Simulation summary

At the GGA-PBEsol level, the neutral Sb vacancy (site 1 of 6) in ordered Ga0.75Al0.25Sb (space group Cm) (cell size N_atoms = 32) shows a mean outward displacement of first-shell atoms from the defect site of -0.328 Å and a largest displacement magnitude among host-lattice atoms of 1.013 Å.
According to GGA-PBE, TaNbC2 (space group P4/mmm) has a density of states within about 0.4 eV of the Fermi energy of 0.335 states/eV per atom.
At the vdW-DF-cx level, P at the Te position (next to 3 Ga) in ordered In0.5Ga0.5Te (space group P-6m2) (1 of 16 replaced) (remark: doubtful: it includes the strain energy of another functional's geometry) shows a substitutional energy of 0.8 eV.
According to GGA-PBE, ordered InP0.6As0.2Sb0.2(11-20) surface (space group R3m) (4.3 Å thin film) has a calculated band-gap energy of 1.6 eV.
At the HSEsol level, ordered Mg0.25Zn0.75O(11-20) surface (space group R3m) (8.1 Å thin film) shows a calculated band-gap energy of 3.2 eV. As measured, Mg0.25Zn0.75O (alloy, wurtzite, P63mc) has a band gap of 3.8 eV (film, 300 K, optical absorption).
At the rVV10 level, P at the C position in 3C-silicon carbide (space group F-43m) (1 of 16 replaced) shows a calculated width of the largest electronic gap close to E_F of 1.028 eV and a calculated electronic gap between occupied and empty levels of 0.000 eV. Experiment gives undoped SiC (F-43m) a band gap of 2.3 eV.
At the WC level, a slab cut parallel to the (10-10) plane of tantalum nitride (film thickness ~8 Å) shows a work function Φ of 4.4 eV.
According to PET-OMat-S (machine-learned potential), SrCdAlSi2 (space group P3m1) has a formation enthalpy of -0.1 eV per atom.
At the HSE06@PBE level, alpha-quartz germanium dioxide(0001) surface (space group P3_221) (9.5 Å thin film) shows a calculated band-gap energy of 5.4 eV. Experiment gives bulk GeO2 (hexagonal, quartz type, P3121) a band gap of 6.6 eV.
At the MACE-MPA-0 (machine-learned potential) level, the (010) surface of titanium tantalum niobium carbide TiTaNbC3 (space group Imm2) (4.4 Å thin film) shows a surface energy γ of 2.0 J m⁻².
According to LDA, a neutral native C interstitial in titanium carbide Ti4C3 (space group C2/m) (+3% biaxial (10-10) strain, 28-atom supercell, Ti-rich conditions) (remark: doubtful: it includes the strain energy of another functional's geometry) has an E_f of 0.2 eV.
At the GGA-PBEsol level, the (110) surface of hafnium zirconium niobium nitride HfZrNbN3 (space group I4mm) (6.7 Å thin film) shows a ⟨d_NN⟩ of 2.159 Å, a slab thickness d between the centres of the outermost atoms of 4.695 Å and a shortest interatomic distance of 2.017 Å.
According to GGA-PBEsol, a (100) film of Li2VO2F (about 9 Å thick (on the ordered crystal's own axes), with Ni for the outermost V) has a density of states within about 0.2 eV of the Fermi energy of 0.327 states/eV per atom and a spin polarization near the Fermi level of -0.46 %.
According to SevenNet-0 (machine-learned potential), a neutral Ta-on-Hf antisite in HfTaNbC3 (space group P3m1) (24-atom cell, from the pure elements) has an E_f of 0.9 eV.
At the revPBE level, the (100) surface of Fe2Co5 (space group C2/m) (4.1 Å film) shows a density of states within about 0.2 eV of the Fermi energy of 0.936 states/eV per atom, a spin polarization near the Fermi level of -67.18 % and a max. atomic spin moment m_s of 2.763 Bohr magnetons.
At the PET-OMat-S (machine-learned potential) level, orthorhombic Sn2Ni3 shows a formation enthalpy of -0.3 eV per atom. As measured, Sn2Ni3 (NiAs type, P63/mmc) has a formation enthalpy of -157 kJ/mol, or -0.325 eV/atom (298 K).